Computed values

| Formula | Space group | Case | Theory | Remark | Result | measured |
|---|---|---|---|---|---|---|
| AuCu3-type UPb3 | - | Pb_U^×, periodic cell with 32 atoms | DFT (PBEsol) | not the ground state | mean outward shift of the defect site's first shell of neighbours 0.017 Å; largest shift of a host atom 0.017 Å | - |
| hexagonal ordered Hf0.5Ti0.5As0.5P0.5 | P-6m2 | Si_As (next to 6 Hf), 12.5% Si-doped | r2SCAN meta-GGA | - | lattice constant a 3.636 Å; lattice constant c 12.20 Å; mean distance from the doped site to its 6 nearest neighbours 2.705 Å; change in volume per atom -0.012 % | - |
| triclinic Sr3NiAg | P-1 | - | vdW-DF2 | - | density of states within about 0.4 eV of the Fermi level 0.864 states/eV per atom | - |
| tetragonal Y3ScAg2 | P4/mmm | (101)-oriented surface, thickness t = 13.6 Å | r2SCAN meta-GGA | - | mean distance to the nearest neighbour 3.101 Å; distance between the film's outermost nuclei 12.22 Å; shortest distance between two atoms 2.973 Å | - |
| monoclinic NiPt | C2/m | - | BEEF-vdW | - | density of states within about 0.4 eV of the Fermi level 1.426 states/eV per atom; spin polarisation near the Fermi level -45.17 %; largest spin moment on one atom 0.759 μB | Ni0.5Pt0.5 (alloy, Fm-3m): ordered moment = 0.28 μB (for Ni, magnetic diffuse neutron scattering) |
| Hf2Zn2Ga | Cmmm | (100) surface, 10.5 Å film | HSE06 hybrid DFT | doubtful: it includes the strain energy of another functional's geometry | surface energy 1.86 J/m² | - |
| Ga3NPSb | C2 | Se substituting for Sb, 1 in 5 | r2SCAN meta-GGA | - | substitution energy -1.42 eV | - |
| SrPd2Sb2 | P4/nmm | (100) surface, 11.6 Å film | optB88-vdW | doubtful: it includes the strain energy of another functional's geometry | surface energy 0.72 J/m² | - |
| TiRhP | F-43m | - | HSE06 hybrid DFT | - | bulk modulus 196 GPa | - |
| V3Al | P4/mmm | (110) surface, 4.3 Å film | r2SCAN meta-GGA | - | density of states within about 0.2 eV of the Fermi level 1.351 states/eV per atom | - |
| orthorhombic Sr2Ir2CuSi3 | Amm2 | O_i^×, 32-site supercell, all Δμ = 0 relative to the elemental phases | HSE06 hybrid DFT | doubtful: it includes the strain energy of another functional's geometry | defect formation energy -3.21 eV | - |
| tetragonal Ca4FeO5 | I4/m | (100)-oriented surface, thickness t = 14.7 Å | DFT (PBEsol) | - | net moment 0.40 μB per atom | - |
| tetragonal Zr2RuPd | P4/mmm | (110)-oriented surface, thickness t = 9.1 Å | WC | - | computed band gap 0.00 eV | - |
| tetragonal ordered BeSe0.5Te0.5 | P-4m2 | - | HSE06 hybrid DFT | - | computed widest gap near the Fermi level 2.623 eV; computed gap between filled and empty levels 2.623 eV | - |
| triclinic Pb3Sn3S4Se2 | P-1 | Au_Sn (next to 3 S and 3 Se), substituted fraction x = 1/9 | AM05 | doubtful: the cells may differ in a second way, such as a distortion that only some of them made, so their differences needn't come from the stated change | computed widest gap near the Fermi level 0.343 eV | - |
| tetragonal HgCd2 | I4/mmm | (001)-oriented surface, thickness t = 17.3 Å | r2SCAN+rVV10 | doubtful | density of states within about 0.2 eV of the Fermi level 0.422 states/eV per atom | - |